Computed values

crystal	symmetry	method	result	experiment
NaCl-type terbium mononitride	-	PBE0	lattice constant a 4.923 Å	a = 4.922 Å (powder)
FeSi-type RuGe	-	HSE06	lattice constant a 4.827 Å	a = 4.85 Å (cubic)
BiVO2(SeO3)2	P2_1/c	rVV10	lattice constant a 6.856 Å; lattice constant b 7.223 Å; lattice constant c 27.416 Å; cell angle β 90.40 degrees	-
diboron trisulfide-I	-	rVV10	lattice constant a 3.960 Å; lattice constant b 10.765 Å; lattice constant c 18.624 Å; cell angle β 97.73 degrees	-